DFT results

KCu<sub>3</sub>S<sub>2</sub> (R-3m)
functional: PBEsol
calculated E<sub>g</sub>: 0.00 eV
lab value: KCu3S2 (C2/m): band gap = 1.46 eV (powder, UV-vis absorption)